Simulation summary

formula; space group; case; functional; result; measured
CaRh₂O₄; Pnma; -; Boltzmann equation in r²SCAN; "off-diagonal share of the lattice thermal conductivity at 300 K from r2SCAN Boltzmann transport 3 %; r2SCAN BTE lattice thermal conductivity at 300 K, averaged over x, y and z 14.23 W m⁻¹ K⁻¹; r2SCAN Boltzmann-transport lattice thermal conductivity anisotropy (highest/lowest direction) at 300 K 3.49; 300 K lattice thermal conductivity (LTC) in the lowest-κ direction from r2SCAN Boltzmann transport calculations 7.31 W m⁻¹ K⁻¹; average relative linewidth ⟨Γ/ω⟩ at 300 K from the r2SCAN phonon Boltzmann equation 1.2 %; r2SCAN κph at 300 K for a crystallite size of 20 nm 5.6 W m⁻¹ K⁻¹"; -
CoSb₃ skutterudite; -; -; Boltzmann equation in r²SCAN; "off-diagonal share of the lattice thermal conductivity at 300 K from r2SCAN Boltzmann transport 1 %; r2SCAN direction-averaged lattice thermal conductivity κL at 300 K 12.66 W m⁻¹ K⁻¹; r2SCAN Boltzmann-transport lattice thermal conductivity anisotropy (highest/lowest direction) at 300 K 1.00; 300 K lattice thermal conductivity (LTC) in the lowest-κ direction from r2SCAN Boltzmann transport calculations 12.66 W m⁻¹ K⁻¹; average relative linewidth ⟨Γ/ω⟩ at 300 K from the r2SCAN phonon Boltzmann equation 0.4 %"; thermal conductivity 5 W/(m K) (skutterudite, 300 K)
Li₃YAs₂; P3̄m1; -; Boltzmann equation in r²SCAN; "off-diagonal share of the lattice thermal conductivity at 300 K from r2SCAN Boltzmann transport 4 %; r2SCAN BTE lattice thermal conductivity at 300 K, averaged over x, y and z 4.64 W m⁻¹ K⁻¹; r2SCAN Boltzmann-transport lattice thermal conductivity anisotropy (highest/lowest direction) at 300 K 1.13; 300 K lattice thermal conductivity (LTC) in the lowest-κ direction from r2SCAN Boltzmann transport calculations 4.28 W m⁻¹ K⁻¹; average relative linewidth ⟨Γ/ω⟩ at 300 K from the r2SCAN phonon Boltzmann equation 2.1 %; r2SCAN κph at 300 K for a crystallite size of 50 nm 3.0 W m⁻¹ K⁻¹"; -
clinopyroxene ZnSiO3; C2/c; -; Boltzmann equation in r²SCAN; "off-diagonal share of the lattice thermal conductivity at 300 K from r2SCAN Boltzmann transport 17 %; r2SCAN BTE lattice thermal conductivity at 300 K, averaged over x, y and z 3.42 W m⁻¹ K⁻¹"; -
AlSiP₃; Pnma; -; r2SCAN; "off-diagonal share of the lattice thermal conductivity at 300 K from r2SCAN Boltzmann transport 3 %; r2SCAN Boltzmann-transport lattice thermal conductivity anisotropy (highest/lowest direction) at 300 K 1.28; 300 K lattice thermal conductivity (LTC) in the lowest-κ direction from r2SCAN Boltzmann transport calculations 10.30 W m⁻¹ K⁻¹; average relative linewidth ⟨Γ/ω⟩ at 300 K from the r2SCAN phonon Boltzmann equation 0.7 %; κL along the highest-κ direction at 300 K (r2SCAN, BTE) 13.14 W m⁻¹ K⁻¹; isotopically pure average lattice thermal conductivity at 300 K (r2SCAN, BTE) 11.47 W m⁻¹ K⁻¹"; -
hexagonal La₂O₂S; -; temperature: 300; r2SCAN; "off-diagonal share of the lattice thermal conductivity at 300 K from r2SCAN Boltzmann transport 1 %; four-phonon (4ph) share of scattering among the phonons responsible for heat transport at 300 K from the Peierls–Boltzmann equation in r2SCAN 4 %"; -
PtSiS; P21/c; -; Boltzmann equation in r²SCAN; "off-diagonal share of the lattice thermal conductivity at 300 K from r2SCAN Boltzmann transport 0.0 %; r2SCAN direction-averaged lattice thermal conductivity κL at 300 K 28.2 W m⁻¹ K⁻¹; r2SCAN Boltzmann-transport lattice thermal conductivity anisotropy (highest/lowest direction) at 300 K 1.59; 300 K lattice thermal conductivity (LTC) in the lowest-κ direction from r2SCAN Boltzmann transport calculations 20.85 W m⁻¹ K⁻¹; average relative linewidth ⟨Γ/ω⟩ at 300 K from the r2SCAN phonon Boltzmann equation 0.3 %"; -
CaMg₂Sb₂; P3̄m1; -; r²SCAN+rVV10; "off-diagonal share of the lattice thermal conductivity at 300 K from r2SCAN Boltzmann transport 1 %; r2SCAN Boltzmann-transport lattice thermal conductivity anisotropy (highest/lowest direction) at 300 K 1.10; isotopically pure average lattice thermal conductivity at 300 K (r2SCAN, BTE) 5.96 W m⁻¹ K⁻¹; four-phonon (4ph) share of scattering among the phonons responsible for heat transport at 300 K from the Peierls–Boltzmann equation in r2SCAN 7 %; phonon thermal conductivity at 50 nm grain size normalized to the bulk value (r2SCAN with dispersion, 300 K) 49 %"; -
Sr₂ScSbO₆; P2₁/c; -; r2SCAN; "off-diagonal share of the lattice thermal conductivity at 300 K from r2SCAN Boltzmann transport 15 %; r2SCAN Boltzmann-transport lattice thermal conductivity anisotropy (highest/lowest direction) at 300 K 1.20; 300 K lattice thermal conductivity (LTC) in the lowest-κ direction from r2SCAN Boltzmann transport calculations 3.18 W m⁻¹ K⁻¹; average relative linewidth ⟨Γ/ω⟩ at 300 K from the r2SCAN phonon Boltzmann equation 2.5 %; κL along the highest-κ direction at 300 K (r2SCAN, BTE) 3.82 W m⁻¹ K⁻¹; phonon MFP at 50% of cumulative κL at 300 K from the Boltzmann transport equation with r2SCAN 17.7 nm"; -
PtSO₄; C2/c; -; Boltzmann equation in r²SCAN; "off-diagonal share of the lattice thermal conductivity at 300 K from r2SCAN Boltzmann transport 1 %; r2SCAN direction-averaged lattice thermal conductivity κL at 300 K 13.6 W m⁻¹ K⁻¹; r2SCAN Boltzmann-transport lattice thermal conductivity anisotropy (highest/lowest direction) at 300 K 1.43; 300 K lattice thermal conductivity (LTC) in the lowest-κ direction from r2SCAN Boltzmann transport calculations 11.41 W m⁻¹ K⁻¹; average relative linewidth ⟨Γ/ω⟩ at 300 K from the r2SCAN phonon Boltzmann equation 1.6 %"; -
LiUNbO₆; P2₁/c; -; Boltzmann equation in r²SCAN; "off-diagonal share of the lattice thermal conductivity at 300 K from r2SCAN Boltzmann transport 17 %; r2SCAN direction-averaged lattice thermal conductivity κL at 300 K 3.31 W m⁻¹ K⁻¹; r2SCAN Boltzmann-transport lattice thermal conductivity anisotropy (highest/lowest direction) at 300 K 2.08; 300 K lattice thermal conductivity (LTC) in the lowest-κ direction from r2SCAN Boltzmann transport calculations 1.98 W m⁻¹ K⁻¹; average frequency-normalised phonon broadening at 300 K at the r2SCAN level 3.6 %"; -
Li₂B₂S₅; Cmcm; -; r2SCAN; "off-diagonal share of the lattice thermal conductivity at 300 K from r2SCAN Boltzmann transport 9 %; κL,max/κL,min (r2SCAN, 300 K) 1.4; lowest directional κL at 300 K (r2SCAN) 1.75 W m⁻¹ K⁻¹; average frequency-normalised phonon broadening at 300 K at the r2SCAN level 3.0 %; κL along the highest-κ direction at 300 K (r2SCAN, BTE) 2.54 W m⁻¹ K⁻¹; phonon MFP at 50% of cumulative κL at 300 K from the Boltzmann transport equation with r2SCAN 19.7 nm"; -
sodalite (Na₄Al₃Si₃O₁₂Cl); -; -; Boltzmann equation in r²SCAN; "off-diagonal share of the lattice thermal conductivity at 300 K from r2SCAN Boltzmann transport 13 %; r2SCAN direction-averaged lattice thermal conductivity κL at 300 K 4.64 W m⁻¹ K⁻¹; r2SCAN Boltzmann-transport lattice thermal conductivity anisotropy (highest/lowest direction) at 300 K 1.00; 300 K lattice thermal conductivity (LTC) in the lowest-κ direction from r2SCAN Boltzmann transport calculations 4.64 W m⁻¹ K⁻¹; average relative linewidth ⟨Γ/ω⟩ at 300 K from the r2SCAN phonon Boltzmann equation 2.4 %"; thermal conductivity 2.51 W/(m K) (sodalite, 298 K)
Li₂ZnF₄; C2/m; -; Boltzmann equation in r²SCAN; "off-diagonal share of the lattice thermal conductivity at 300 K from r2SCAN Boltzmann transport 14 %; r2SCAN BTE lattice thermal conductivity at 300 K, averaged over x, y and z 3.36 W m⁻¹ K⁻¹; κL,max/κL,min (r2SCAN, 300 K) 1.9; lowest directional κL at 300 K (r2SCAN) 2.13 W m⁻¹ K⁻¹; average frequency-normalised phonon broadening at 300 K at the r2SCAN level 6.5 %"; -
Na2Be2AsP; Pmmn; -; Boltzmann equation in r²SCAN; "off-diagonal share of the lattice thermal conductivity at 300 K from r2SCAN Boltzmann transport 1 %; r2SCAN BTE lattice thermal conductivity at 300 K, averaged over x, y and z 8.87 W m⁻¹ K⁻¹; κL,max/κL,min (r2SCAN, 300 K) 5.2; lowest directional κL at 300 K (r2SCAN) 2.76 W m⁻¹ K⁻¹; average frequency-normalised phonon broadening at 300 K at the r2SCAN level 1.0 %"; -
RbSrBiO₃; P3̄; -; Boltzmann equation in r²SCAN; "off-diagonal share of the lattice thermal conductivity at 300 K from r2SCAN Boltzmann transport 29 %; r2SCAN direction-averaged lattice thermal conductivity κL at 300 K 0.96 W m⁻¹ K⁻¹; r2SCAN Boltzmann-transport lattice thermal conductivity anisotropy (highest/lowest direction) at 300 K 1.42; 300 K lattice thermal conductivity (LTC) in the lowest-κ direction from r2SCAN Boltzmann transport calculations 0.75 W m⁻¹ K⁻¹; average relative linewidth ⟨Γ/ω⟩ at 300 K from the r2SCAN phonon Boltzmann equation 7.8 %"; -
PrAcO₂Te; Cmcm; -; Boltzmann equation in r²SCAN; "off-diagonal share of the lattice thermal conductivity at 300 K from r2SCAN Boltzmann transport 3 %; r2SCAN BTE lattice thermal conductivity at 300 K, averaged over x, y and z 5.95 W m⁻¹ K⁻¹; κL,max/κL,min (r2SCAN, 300 K) 2.6; lowest directional κL at 300 K (r2SCAN) 2.97 W m⁻¹ K⁻¹; average frequency-normalised phonon broadening at 300 K at the r2SCAN level 1.2 %"; -
rock salt InN; -; -; Boltzmann equation in r²SCAN; "off-diagonal share of the lattice thermal conductivity at 300 K from r2SCAN Boltzmann transport 2 %; r2SCAN direction-averaged lattice thermal conductivity κL at 300 K 14.4 W m⁻¹ K⁻¹; r2SCAN Boltzmann-transport lattice thermal conductivity anisotropy (highest/lowest direction) at 300 K 1.00; 300 K lattice thermal conductivity (LTC) in the lowest-κ direction from r2SCAN Boltzmann transport calculations 14.38 W m⁻¹ K⁻¹; average relative linewidth ⟨Γ/ω⟩ at 300 K from the r2SCAN phonon Boltzmann equation 4.6 %"; InN (P63mc): thermal conductivity 120 W/(m K) (295 K)
spinel MgRh₂O₄; -; -; Boltzmann equation in r²SCAN; "off-diagonal share of the lattice thermal conductivity at 300 K from r2SCAN Boltzmann transport 1 %; r2SCAN BTE lattice thermal conductivity at 300 K, averaged over x, y and z 55.59 W m⁻¹ K⁻¹; r2SCAN Boltzmann-transport lattice thermal conductivity anisotropy (highest/lowest direction) at 300 K 1.00; lowest directional κL at 300 K (r2SCAN) 55.60 W m⁻¹ K⁻¹; average relative linewidth ⟨Γ/ω⟩ at 300 K from the r2SCAN phonon Boltzmann equation 0.5 %"; -
IrSb₂; P2₁/c; -; Boltzmann equation in r²SCAN; "off-diagonal share of the lattice thermal conductivity at 300 K from r2SCAN Boltzmann transport 0.0 %; r2SCAN BTE lattice thermal conductivity at 300 K, averaged over x, y and z 18.29 W m⁻¹ K⁻¹"; -
delafossite YCuO₂; R3̄m; -; r2SCAN; "off-diagonal share of the lattice thermal conductivity at 300 K from r2SCAN Boltzmann transport 0.0 %; r2SCAN Boltzmann-transport lattice thermal conductivity anisotropy (highest/lowest direction) at 300 K 1.39; 300 K lattice thermal conductivity (LTC) in the lowest-κ direction from r2SCAN Boltzmann transport calculations 17.91 W m⁻¹ K⁻¹; average relative linewidth ⟨Γ/ω⟩ at 300 K from the r2SCAN phonon Boltzmann equation 1.8 %; κL along the highest-κ direction at 300 K (r2SCAN, BTE) 24.94 W m⁻¹ K⁻¹; phonon MFP at 50% of cumulative κL at 300 K from the Boltzmann transport equation with r2SCAN 133.8 nm"; -
orthorhombic Ca₃AsN; -; -; Boltzmann equation in r²SCAN; "off-diagonal share of the lattice thermal conductivity at 300 K from r2SCAN Boltzmann transport 17 %; r2SCAN direction-averaged lattice thermal conductivity κL at 300 K 2.36 W m⁻¹ K⁻¹; r2SCAN Boltzmann-transport lattice thermal conductivity anisotropy (highest/lowest direction) at 300 K 1.08; 300 K lattice thermal conductivity (LTC) in the lowest-κ direction from r2SCAN Boltzmann transport calculations 2.27 W m⁻¹ K⁻¹; average relative linewidth ⟨Γ/ω⟩ at 300 K from the r2SCAN phonon Boltzmann equation 2.8 %"; -
cuprite (Cu₂O); -; -; r2SCAN; "off-diagonal share of the lattice thermal conductivity at 300 K from r2SCAN Boltzmann transport 6 %; r2SCAN Boltzmann-transport lattice thermal conductivity anisotropy (highest/lowest direction) at 300 K 1.00; 300 K lattice thermal conductivity (LTC) in the lowest-κ direction from r2SCAN Boltzmann transport calculations 3.84 W m⁻¹ K⁻¹; average frequency-normalised phonon broadening at 300 K at the r2SCAN level 3.5 %; κL along the highest-κ direction at 300 K (r2SCAN, BTE) 3.84 W m⁻¹ K⁻¹; phonon MFP at 50% of cumulative κL at 300 K from the Boltzmann transport equation with r2SCAN 6.2 nm"; -
Na₃Cd₂TaO₆; C2/m; -; Boltzmann equation in r²SCAN; "off-diagonal share of the lattice thermal conductivity at 300 K from r2SCAN Boltzmann transport 11 %; r2SCAN direction-averaged lattice thermal conductivity κL at 300 K 3.82 W m⁻¹ K⁻¹; r2SCAN Boltzmann-transport lattice thermal conductivity anisotropy (highest/lowest direction) at 300 K 1.46; 300 K lattice thermal conductivity (LTC) in the lowest-κ direction from r2SCAN Boltzmann transport calculations 2.92 W m⁻¹ K⁻¹; average relative linewidth ⟨Γ/ω⟩ at 300 K from the r2SCAN phonon Boltzmann equation 4.2 %"; -
RbBe₂(BO₃)F₂; R3̄c; -; Boltzmann equation in r²SCAN; "off-diagonal share of the lattice thermal conductivity at 300 K from r2SCAN Boltzmann transport 9 %; r2SCAN direction-averaged lattice thermal conductivity κL at 300 K 3.62 W m⁻¹ K⁻¹; average relative linewidth ⟨Γ/ω⟩ at 300 K from the r2SCAN phonon Boltzmann equation 3.9 %"; -
wolframite-type InNbO₄; -; -; r2SCAN; "off-diagonal share of the lattice thermal conductivity at 300 K from r2SCAN Boltzmann transport 4 %; r2SCAN Boltzmann-transport lattice thermal conductivity anisotropy (highest/lowest direction) at 300 K 1.80; 300 K lattice thermal conductivity (LTC) in the lowest-κ direction from r2SCAN Boltzmann transport calculations 6.85 W m⁻¹ K⁻¹; average relative linewidth ⟨Γ/ω⟩ at 300 K from the r2SCAN phonon Boltzmann equation 1.7 %; κL along the highest-κ direction at 300 K (r2SCAN, BTE) 12.34 W m⁻¹ K⁻¹; phonon MFP at 50% of cumulative κL at 300 K from the Boltzmann transport equation with r2SCAN 37.9 nm"; -
BaAl₂S₄; Cccm; -; Boltzmann equation in r²SCAN; "off-diagonal share of the lattice thermal conductivity at 300 K from r2SCAN Boltzmann transport 2 %; r2SCAN BTE lattice thermal conductivity at 300 K, averaged over x, y and z 4.91 W m⁻¹ K⁻¹; κL,max/κL,min (r2SCAN, 300 K) 4.1; lowest directional κL at 300 K (r2SCAN) 2.39 W m⁻¹ K⁻¹; average frequency-normalised phonon broadening at 300 K at the r2SCAN level 1.5 %"; -
marcasite-type OsTe₂; -; -; r2SCAN; "off-diagonal share of the lattice thermal conductivity at 300 K from r2SCAN Boltzmann transport 0.0 %; κL,max/κL,min (r2SCAN, 300 K) 1.6; lowest directional κL at 300 K (r2SCAN) 24.44 W m⁻¹ K⁻¹; average frequency-normalised phonon broadening at 300 K at the r2SCAN level 0.2 %; κL along the highest-κ direction at 300 K (r2SCAN, BTE) 38.88 W m⁻¹ K⁻¹; phonon MFP at 50% of cumulative κL at 300 K from the Boltzmann transport equation with r2SCAN 85.2 nm"; -
LiBiPd₂O₄; P4/nmm; -; r2SCAN; "off-diagonal share of the lattice thermal conductivity at 300 K from r2SCAN Boltzmann transport 1 %; r2SCAN Boltzmann-transport lattice thermal conductivity anisotropy (highest/lowest direction) at 300 K 2.23; 300 K lattice thermal conductivity (LTC) in the lowest-κ direction from r2SCAN Boltzmann transport calculations 7.24 W m⁻¹ K⁻¹; average relative linewidth ⟨Γ/ω⟩ at 300 K from the r2SCAN phonon Boltzmann equation 0.8 %; κL along the highest-κ direction at 300 K (r2SCAN, BTE) 16.13 W m⁻¹ K⁻¹; phonon MFP at 50% of cumulative κL at 300 K from the Boltzmann transport equation with r2SCAN 114.7 nm"; -
α-LaB₃O₆; -; -; Boltzmann equation in r²SCAN; "off-diagonal share of the lattice thermal conductivity at 300 K from r2SCAN Boltzmann transport 8 %; r2SCAN direction-averaged lattice thermal conductivity κL at 300 K 5.7 W m⁻¹ K⁻¹; r2SCAN Boltzmann-transport lattice thermal conductivity anisotropy (highest/lowest direction) at 300 K 3.07; 300 K lattice thermal conductivity (LTC) in the lowest-κ direction from r2SCAN Boltzmann transport calculations 3.34 W m⁻¹ K⁻¹; average relative linewidth ⟨Γ/ω⟩ at 300 K from the r2SCAN phonon Boltzmann equation 1.6 %"; -
CaTaO2N; Pmc21; -; Boltzmann equation in r²SCAN; "off-diagonal share of the lattice thermal conductivity at 300 K from r2SCAN Boltzmann transport 16 %; r2SCAN BTE lattice thermal conductivity at 300 K, averaged over x, y and z 3.91 W m⁻¹ K⁻¹; r2SCAN Boltzmann-transport lattice thermal conductivity anisotropy (highest/lowest direction) at 300 K 1.26; 300 K lattice thermal conductivity (LTC) in the lowest-κ direction from r2SCAN Boltzmann transport calculations 3.35 W m⁻¹ K⁻¹; average relative linewidth ⟨Γ/ω⟩ at 300 K from the r2SCAN phonon Boltzmann equation 2.5 %; r2SCAN κph at 300 K for a crystallite size of 20 nm 2.3 W m⁻¹ K⁻¹"; -
Li4ScF7; F-43m; -; Boltzmann equation in r²SCAN; "off-diagonal share of the lattice thermal conductivity at 300 K from r2SCAN Boltzmann transport 7 %; r2SCAN direction-averaged lattice thermal conductivity κL at 300 K 9.2 W m⁻¹ K⁻¹; r2SCAN Boltzmann-transport lattice thermal conductivity anisotropy (highest/lowest direction) at 300 K 1.00; 300 K lattice thermal conductivity (LTC) in the lowest-κ direction from r2SCAN Boltzmann transport calculations 9.20 W m⁻¹ K⁻¹; average frequency-normalised phonon broadening at 300 K at the r2SCAN level 1.8 %"; -